First-principles data

Compound; Symmetry; System; Theory; Remark; Result; expt.
monoclinic Zr₄CTe₅; C2/m, no. 12; -; r2SCAN+rVV10; -; "reflectance (450 nm) 36 %; reflectance (550 nm) 38 %; reflectance (633 nm) 37 %; reflectance (650 nm) 38 %"; -
monoclinic sodium barium uranium selenide (Na₃Ba₂USe₆); C2/m, no. 12; -; r2SCAN+rVV10; -; volume 29.4 Å³/atom; -
tetragonal Ni₄ZnGa₃ intermetallic; P4/mmm, no. 123; -; r²SCAN; -; states at the Fermi level 0.47 per eV per atom; -
OsBe3; I4/mmm; -; r²SCAN; -; formation energy -0.33 eV/atom; -
monoclinic potassium tantalum oxide (K₅TaO₅); C2/c, no. 15; -; HSE06; -; calculated band gap 4.13 eV; -
tetragonal Y₂SbTe; P4/mmm, no. 123; -; r2SCAN+rVV10; metallic, and in good metals electrons carry most of the heat; "electronic thermal conductivity by Wiedemann Franz at 300 K (r2SCAN) 31 W/(m K); bulk over shear modulus 1.71; longitudinal sound speed 4.47 km/s; transverse sound speed 2.56 km/s; mean sound speed 2.84 km/s; Debye temperature 275 K; minimum lattice thermal conductivity 0.56 W/(m K)"; -
SrIn2PaCl8; Pmmm; -; r2SCAN+rVV10; -; volume 28.9 Å³/atom; -
HfFeNi4; F-43m; -; r²SCAN; -; formation energy -0.28 eV/atom; -
tetragonal In₂Ra₃O₅F₂; I4/mmm, no. 139; -; r²SCAN; -; hole mass (in the ab plane) 0.58 m_e; -
orthorhombic Pt₂ZnIn₂ intermetallic; Immm, no. 71; -; r²SCAN; -; states at the Fermi level 0.30 per eV per atom; -
monoclinic bismuth gallium chromium sulfide (BiGaCr₂S₆); P2₁/m, no. 11; -; r²SCAN; -; "field gradient Vzz (Bi) -28.6 ×10²¹ V/m²; field gradient's asymmetry (Bi) 0.92; quadrupole coupling size (Bi) 292 MHz; highest NQR line (Bi) 45.2 MHz; field gradient Vzz (Ga) -4.40 ×10²¹ V/m²; field gradient's asymmetry (Ga) 0.85"; -
orthorhombic titanium aluminum boride (Ti₃AlB₄); Pmmm, no. 47; -; r²SCAN; -; "interband ε2 (0.5 eV) 52; interband ε2 (0.75 eV) 44; interband ε2 (1 eV) 33; interband ε2 (1.25 eV) 23; interband ε2 (1.5 eV) 22; interband ε2 (2 eV) 20"; -
rhombohedral Sc₄Ir₂Ag intermetallic; R3̄m, no. 166; 193Ir Mössbauer spectrum; r²SCAN; -; isomer shift against Ir metal (Ir) 2.38 mm/s; -
monoclinic TlKGe₂Cl₆; C2/c, no. 15; -; r2SCAN+rVV10; -; "electrons per atom (filled shells, K 3p) 6.0; band centre from the valence band top (filled shells, K 3p) -11.91 eV; electrons per atom (filled shells, Tl 6s) 1.9; band centre from the valence band top (filled shells, Tl 6s) -3.50 eV; electrons per atom (filled shells, Tl 6p) 0.7; electrons per atom (filled shells, Ge 4s) 1.8"; -
TmH2; Fm-3m; -; r²SCAN; -; states at the Fermi level 0.19 per eV per atom; -
double perovskite NbDyBa₂O₆; -; -; r²SCAN; -; mean electron effective mass 0.75 m_e; -
rhombohedral silver scandium fluoride (Ag₆ScF₁₂); R3̄, no. 148; -; HSE06; -; "sizes of the largest moments within atomic spheres (Ag) 0.33 μB; sizes of the largest moments within atomic spheres (F) 0.13 μB"; -
monoclinic K₃RbAs₂O₅; Cm, no. 8; -; r²SCAN; -; "hole mass (at 16° from a) 2.9 m_e; hole mass (at 16° from the normal to the ab plane) 5.4 m_e; hole mass (along b) 9.7 m_e"; -
cubic ScZrIrZn intermetallic; F4̄3m, no. 216; -; r²SCAN; -; "wavelength (dip in reflectance) 480 nm; reflectance (dip in reflectance) 35 %"; -
orthorhombic calcium arsenide (Ca₃As₄); Fdd2, no. 43; -; HSE06; -; calculated band gap 0.98 eV; -
monoclinic PtCuGa intermetallic; C2/m, no. 12; -; r²SCAN; -; "mean Bader charge (Pt) -0.81 e; mean Bader charge (Cu) 0.20 e; mean Bader charge (Ga) 0.61 e"; -
trigonal calcium europium phosphide (Ca₂EuP₂); P3̄m1, no. 164; -; HSE06; -; calculated least direct gap 1.50 eV; -
tetragonal LuRb₄SbCl₁₂; P4/mmm, no. 123; -; r2SCAN+rVV10; -; hole mass (in the ab plane) 1.2 m_e; -
monoclinic Pb₂SrO₂Se; P2₁/m, no. 11; -; r2SCAN + spin-orbit coupling; -; "valence spin splitting 0.00 meV; valence spin splitting coefficient α 0.00 eV Å; conduction spin splitting 0.00 meV; conduction spin splitting coefficient α 0.00 eV Å"; -
tetragonal SrCsBrCl₂; P4/mmm, no. 123; -; r2SCAN+rVV10; -; "hole mass (in the ab plane) 4.2 m_e; hole mass (along c) 1.4 m_e"; -
C14H12ClNO3S; P-1; -; HSE06; -; calculated band gap 4.51 eV; -
orthorhombic barium selenide (BaSe₃); P2₁2₁2, no. 18; -; HSE06; -; calculated band gap 1.18 eV; BaSe3 (P-421m): band gap = 1.6 eV (powder, optical absorption edge)
monoclinic calcium copper rhodium oxide (Ca₂CuRhO₆); P2₁/c, no. 14; -; HSE06; -; calculated band gap 0.00 eV; -
triclinic C₂₃H₂₂O₅; P1, no. 1; -; r2SCAN+rVV10; -; calculated least direct gap 2.72 eV; -
tetragonal magnesium nickel manganese oxide (Mg₁₄NiMnO₁₆); P4/mmm, no. 123; -; r²SCAN; -; "Neel temperature 67 K; mean field temperature 239 K; Curie Weiss temperature -171 K; magnon bandwidth 69 meV; fastest magnon speed 16 km/s; slowest magnon speed 4.0 km/s"; -
monoclinic cesium actinium manganese telluride (CsAcMnTe₃); P2₁/m, no. 11; -; r2SCAN+rVV10; -; "field gradient Vzz (Cs) -3.30 ×10²¹ V/m²; field gradient's asymmetry (Cs) 0.21; quadrupole coupling size (Cs) 0.274 MHz; highest NQR line (Cs) 0.058 MHz; field gradient Vzz (Mn) -2.23 ×10²¹ V/m²; field gradient's asymmetry (Mn) 0.42"; -
rhombohedral cesium thallium vanadium fluoride (CsTl₂V₃F₁₂); R3̄m, no. 166; -; r2SCAN+U; -; "effective density of valence states at 300 K 2.8e+20 per cm³; distance to the next valence band of its spin 0.17 eV; distance to the valence top of the other spin 2.48 eV"; -